DFT results

| Crystal | Space group | System | Functional | Remark | Result | lab value |
|---|---|---|---|---|---|---|
| Sr5Ni2Cr3O14 | C2/m, no. 12 | - | r²SCAN | - | largest local spin magnetic moment μ_spin 1.910 Bohr magnetons | - |
| Li2MgMn3O8 | R-3m, no. 166 | - | PBEsol | - | largest local spin magnetic moment μ_spin 2.766 Bohr magnetons | Li2MgMn3O8 (cation-ordered cubic spinel, P4332): ordered moment = 3 μB (powder, for Mn, 1.8 K, SQUID magnetisation isotherm up to 7 T) |
| MnIn2O4 | Fd-3m, no. 227 | - | PBEsol | - | largest local spin magnetic moment μ_spin 3.921 Bohr magnetons | - |
| HfVN2 | P4/mmm, no. 123 | magnetic ordering: ferromagnetic | HSE06 | - | largest local spin magnetic moment μ_spin 1.868 Bohr magnetons | - |
| NaNiHf2F11 | C2/m, no. 12 | - | PBE+U | - | largest local spin magnetic moment μ_spin 1.860 Bohr magnetons | - |
| EuCd2As2 | P-3m1, no. 164 | - | LDA | - | largest local spin magnetic moment μ_spin 6.761 Bohr magnetons | - |
| Rb4MgNi3F12 | Cmmm, no. 65 | - | PBE+U | - | largest local spin magnetic moment μ_spin 1.850 Bohr magnetons | - |
| Mn6SnBi | P-6m2, no. 187 | (11-20) biaxial strain, ε∥ = -3%, ε⊥ = 0 | LDA | - | largest local spin magnetic moment μ_spin 1.919 Bohr magnetons | - |
| Mn3AlB6O15 | R3, no. 146 | - | PBE+U | - | largest local spin magnetic moment μ_spin 3.920 Bohr magnetons | - |
| Ag3Fe2TaO6 | C2/m, no. 12 | - | r²SCAN | - | largest local spin magnetic moment μ_spin 3.670 Bohr magnetons | - |
| NaBiRu2O6 | P4mm | - | revTPSS | doubtful | largest local spin magnetic moment μ_spin 0.273 Bohr magnetons | - |
| CdMnSeTe | P3m1, no. 156 | constrained to the CdZnSeTe lattice | PBEsol | - | largest local spin magnetic moment μ_spin 4.324 Bohr magnetons | - |
| double perovskite Sr2CuTeO6 | - | - | PBE | - | largest local spin magnetic moment μ_spin 0.738 Bohr magnetons | ordered moment = 0.69 μB (tetragonal double perovskite, powder, for Cu, 1.5 K, neutron diffraction) |
| TiVO4 | Cm | - | LDA | - | largest local spin magnetic moment μ_spin 0.940 Bohr magnetons | - |
| Cd2Mn3O8 | C2/m, no. 12 | +1.5% isotropic strain within the (010) plane | LDA | - | largest local spin magnetic moment μ_spin 2.711 Bohr magnetons; strain energy per atom 4.391 meV atom⁻¹; avg. in-plane stress (+ = tension) 4.544 GPa | - |
| CrPCl | - | nanosheet, +1% in-plane uniaxial strain perpendicular to the shortest lattice vector | WC | - | largest local spin magnetic moment μ_spin 2.352 Bohr magnetons; strain energy per atom 0.559 meV atom⁻¹; 2D uniaxial stress σ (positive in tension) 0.515 N/m | - |
| TlMn3VO6 | Cm | - | r²SCAN | - | largest local spin magnetic moment μ_spin 4.430 Bohr magnetons | - |
| Hf2TiVO8 | Pm, no. 6 | +0.75% isotropic strain within the (010) plane | PBEsol | - | largest local spin magnetic moment μ_spin 0.916 Bohr magnetons; strain energy per atom 1.237 meV atom⁻¹; avg. in-plane stress (+ = tension) 1.624 GPa | - |
| CsLaFeTaO6 | F-43m, no. 216 | - | vdW-DF-C09 | - | largest local spin magnetic moment μ_spin 3.953 Bohr magnetons | - |
| ScFeCl6 | - | sheet, +1% biaxial strain in its plane | PBE | - | largest local spin magnetic moment μ_spin 3.846 Bohr magnetons; strain energy per atom 0.869 meV atom⁻¹; mean in-plane stress (σxx + σyy)/2 (negative in compression) 0.321 N/m | - |
| ReW3Se4Te4 | P3m1, no. 156 | - | rVV10 | doubtful: the result may have an error that comes from the set-up or the analysis | largest local spin magnetic moment μ_spin 0.463 Bohr magnetons | - |
| MnCd4S5 | P3m1 | - | PBE0 | - | largest local spin magnetic moment μ_spin 4.520 Bohr magnetons | - |
| FeZnTe2 | P-4m2, no. 115 | +3.6% [110] uniaxial strain | rev-vdW-DF2 | - | largest local spin magnetic moment μ_spin 2.726 Bohr magnetons; strain energy per atom 1.960 meV atom⁻¹; uniaxial stress σ (positive in tension) 0.750 GPa | - |
| WVS4 | P-6m2, no. 187 | - | HSE06 | - | largest local spin magnetic moment μ_spin 0.988 Bohr magnetons | - |